Calculated properties

Pd2Si (dipalladium silicide) [P4/nmm] was studied in MN12-SX, where its computed VBM–CBM gap equals 0.00 eV. In the lab, Pd2Si (P-62m) shows a band gap of 0 eV (a metal, no gap).

Within DFT (LDA), SrO2 (strontium dioxide) [Immm] is found to have a heat of formation of -2.27 eV per atom. Measurements on SrO2 (I4/mmm) find a formation enthalpy of -153.6 kcal/mol (298 K).

Within B3LYP, LiCdP [P63mc] is found to have a computed minimum direct band gap of 1.485 eV. Experiment gives LiCdP (half-Heusler, F-43m) a band gap of 1.3 eV.

D022 NbNi3 (-1% uniaxial strain along [001]) was studied in r2SCAN+rVV10, where its cell volume per atom equals 11.9 Å³/atom. Experiment gives unstrained NbNi3 (I4/mmm) a volume of 12.14 Å³/atom (diffraction).

Within DFT-PBEsol, Mg2PN3 [Cmc21] (+1% biaxial strain in the (100) plane) is found to have a computed VBM–CBM gap of 3.52 eV. As measured, unstrained Mg2PN3 (Cmc21) has a band gap of 5.0 eV (powder, diffuse reflectance).

Within DFT (LDA), CoNi3In4 [Im-3m] is found to have a net magnetic moment μ of 0.04 μ_B/atom.

CdIn2HfO6 [R3] (on the lattice of CdIn2GeO6) was studied in DFT-HSE06, where its computed VBM–CBM gap equals 3.84 eV.

TaNbCN [Pmma] was studied in PET-OMat-S (machine-learned potential), where its VRH shear modulus G equals 149.5 GPa, its aggregate Young's modulus Y (VRH) equals 386.6 GPa, its Hill-averaged Poisson ratio equals 0.293, its longitudinal wave speed cL in a polycrystal equals 6.730 km/s, its polycrystalline shear wave velocity equals 3.640 km/s and its elastic-constant Debye temperature TD equals 543.3 K.

Within r2SCAN+rVV10, Ge2Bi2S5 [P-3m1] is found to have a lowest ω_opt(Γ) (< 0 if imaginary) of -95.54 cm⁻¹.

TaO [R-3m] was studied in DFT-PBEsol, where its cell volume per atom equals 10.9 Å³/atom. In the lab, TaO (Fm-3m) shows a volume of 10.81 Å³/atom (diffraction).

Within LDA (VWN), SrSnSe2 [Cm] is found to have a computed VBM–CBM gap of 0.54 eV.

Within DFT-PBEsol, YNi3ZnAl [P2/m] is found to have a cell volume per atom of 14.3 Å³/atom.